Sr3MgIrO6 (R-3c): theory against experiment

### Lattice constant c
| source | value | notes |
|---|---|---|
| expt. | 11.103 Å | K4CdCl6 type, powder, X-ray Rietveld refinement |
| expt. | 11.103 Å | powder |
| DFT-LDA | 10.96 Å | calculated |

### Lattice constant a
| source | value | notes |
|---|---|---|
| expt. | 9.666 Å | powder |
| expt. | 9.666 Å | K4CdCl6 type, powder, X-ray Rietveld refinement |
| DFT-LDA | 9.453 Å | calculated |